DFT results

Crystal & Symmetry & Case & expt. & Functional & Remark & Result \\
\hline
SrYAuSe3 & Cmcm & - & - & HSE06 & doubtful: it includes the strain energy of another functional's geometry & E$_{f}$ -1.7 eV per atom \\
Ag & Fm$\bar{3}$m & +1.5% biaxial strain in the (110) plane, other dimensions held & unstrained Ag (Fm-3m): band gap 0 eV (a metal, no gap) & LDA & - & theoretical E$_{g}$ 0.0 eV \\
AlMg$_{2}$NaSeS$_{3}$ & Cm & -1% biaxial strain in the (010) plane & - & PBEsol & doubtful & direction-averaged hole mass m$_{h}$ (harmonic mean) 1.567 m0 \\
Mn4Se3S & P-43m & - & - & PBEsol & not the ground state & magnetization M 2.4 μ_B/atom \\
SnGe3 & P3m1 & - & - & LDA & - & density of states within about 0.2 eV of the Fermi energy 0.191 states/eV per atom \\
Pd$_{12}$Mn$_{3}$Mo & P4/mmm & at 3 GPa & - & PBEsol & - & theoretical E$_{g}$ 0.0 eV \\
VZrS2Se2 & C2/m & - & - & r2SCAN+D3(BJ) & - & mean V-site bond distance (CN = 6) 2.460 angstrom \\
A15 IrV$_{3}$ & - & +4.5% shear strain between [110] and [001] & - & PBEsol & doubtful & density of states within about 0.2 eV of the Fermi energy 0.732 states/eV per atom \\
Cu8Ga & I4/mmm & - & - & MACE-MPA-0 (machine-learned potential) & - & elastic modulus C$_{44}$ 73.73 GPa; polycrystalline Poisson's ratio ν (Hill average) 0.346; longitudinal wave speed c$_{L}$ in a polycrystal 4.587 km s⁻¹; S-wave velocity of the polycrystalline material 2.223 km s⁻¹; Debye temperature (elastic) 322.2 K \\
In$_{3}$Ta$_{5}$ & Cmmm & - & - & HSE12s & - & density of states within about 0.2 eV of the Fermi energy 0.440 states/eV per atom \\
UAg$_{2}$F$_{6}$ & P$\bar{6}$2m & - & - & HISS & - & theoretical E$_{g}$ 4.5 eV \\
CdPb$_{3}$SSe$_{3}$ & Imm2 & +2% uniaxial strain along [100], other dimensions held & - & r2SCAN+rVV10 & doubtful & conduction-band effective mass 0.19 m0 \\
Ru$_{4}$ZrHf$_{3}$ & C2/m & - & - & PBEsol & - & density of states within about 0.4 eV of the Fermi energy 0.305 states/eV per atom; highest Gamma-point phonon wavenumber of the calculated cell 226.4 1/cm; E − E(Pmmm ordering) 0.032 meV/atom \\
SnCe & I4$_{1}$/amd & - & - & PBEsol & - & density of states within about 0.2 eV of the Fermi energy 3.499 states/eV per atom; average band velocity magnitude at E$_{F}$ 1.131 10⁵ m/s; spin polarization ratio near the Fermi energy 59.04 %; max. atomic spin moment m$_{s}$ 0.508 Bohr magnetons \\
CdAg$_{2}$SiS$_{2}$Se$_{2}$ & C2 & -1.6% biaxial strain in the (001) plane & - & HSE06 & - & mean atomic volume 24 Å^3/atom \\
CoAu$_{2}$MgC & P4/mmm & - & - & PBEsol & - & elastic modulus C$_{13}$ 107.3 GPa; elastic modulus C$_{33}$ 234.0 GPa; elastic modulus C$_{44}$ 27.42 GPa; max. atomic spin moment m$_{s}$ 0.780 Bohr magnetons; polycrystalline Poisson's ratio ν (Hill average) 0.400; longitudinal wave speed c$_{L}$ in a polycrystal 4.091 km s⁻¹ \\
AlKO$_{2}$ & Pbca & +1.6% biaxial strain in the (001) plane, other dimensions held & - & LDA & - & strain energy 3.406 meV/atom; mean in-plane stress σ$_{∥}$ (positive = tensile) 2.385 GPa \\
Ru$_{4}$RhHf$_{5}$ & P4/mmm & -2% biaxial strain in the (001) plane & - & PBEsol & doubtful & density of states within about 0.2 eV of the Fermi energy 0.476 states/eV per atom \\
KGaBr6 & P1 & - & - & PBEsol & doubtful & conduction-band effective mass 1.96 m0 \\
PtTaSi & Pnma & +0.75% biaxial strain in the (001) plane & - & PBEsol & - & density of states within about 0.4 eV of the Fermi energy 0.516 states/eV per atom; strain energy 1.863 meV/atom; mean in-plane stress σ$_{∥}$ (positive = tensile) 2.696 GPa \\
La$_{4}$GeAsTe$_{2}$ & P2/m & - & - & r2SCAN & - & minimum first-shell coordination distance d$_{min}$ of Te 3.293 angstrom; largest Te–ligand distance in the first coordination shell 3.322 angstrom \\
Ga$_{3}$Ag$_{3}$Y$_{3}$SrBa$_{2}$ & Imm2 & - & - & BLYP & doubtful: it includes the strain energy of another functional's geometry & E$_{f}$ -0.3 eV per atom \\
Ta4RhIn & I422 & - & - & HSE06 & - & density of states within about 0.2 eV of the Fermi energy 0.717 states/eV per atom \\
Rh$_{3}$IrCaSr & R3m & +1% biaxial strain in the (11-20) plane & - & PBEsol & - & mean atomic volume 18 Å^3/atom \\